DFT results

| Compound | Symmetry | Case | Method | Remark | Result | expt. |
|---|---|---|---|---|---|---|
| Zn₂CdHgTe₄ | Cm | - | PBE | doubtful: it includes the strain energy of another functional's geometry | ΔE_f -0.4 eV/atom | - |
| In₃GaP₂As₂ | P-4m2 | applied [100]–[001] shear of +3% | rev-vdW-DF2 | doubtful: the gap is so narrow that the bands may be crossed or inverted | computed E_g^dir 0.052 eV | - |
| CuTaO₃ | R-3c | - | PBEsol | - | calculated density 8.895 g/cm^3; average distance from each atom to its closest neighbor 1.976 Å; unit-cell parameter a 5.163 Å; c-axis lattice parameter 14.19 Å; ⟨d⟩ from the Cu site to its 6 NNs 2.416 Å | - |
| AlSb | R-3m | - | PBEsol | doubtful: the k-mesh, or the interpolation on it, may be too coarse | mean atomic volume 22 Å^3/atom | AlSb (F-43m): volume 28.86 Å³/atom (diffraction) |
| MoS₂ | - | 2D form, at the lattice parameters of MoSe₂ | PBEsol | - | min. optical phonon freq. at Γ (imag. as negative) 273.2 1/cm | - |
| Fe₆PdNi | P4/mmm | biaxially strained by -1.5% in the (001) plane | PBEsol | - | unit-cell parameter a 3.831 Å; c-axis lattice parameter 6.393 Å; calculated density 8.852 g/cm^3; average distance from each atom to its closest neighbor 2.468 Å; shortest Pd–X distance (X in the first shell) 2.551 Å; first-shell Pd bond distance (max.) 3.197 Å | - |
| AgAlTe₂ | Pm | - | PBEsol | - | mean atomic volume 27 Å^3/atom | AgAlTe2 (I-42d): volume 29.31 Å³/atom (diffraction) |
| cubic BaTiO₃ | - | biaxially strained by +1.5% in the (110) plane | rigid-ion Morse (force field) | - | mean atomic volume 13 Å^3/atom | unstrained BaTiO3 (Pm-3m): volume 13.61 Å³/atom (diffraction) |